Q: What does r2SCAN give for CsRbSn2 (C2/c, no. 15)?
A: The average volume per atom is 47.0 Å^3/atom.

Task: estimate the r2SCAN result for RbZn4As3 (P4/mmm, no. 123).
Answer: average volume per atom 22.4 Å^3/atom
In the lab, RbZn4As3 (P4/mmm) shows a volume of 22.52 Å³/atom (200 K, diffraction).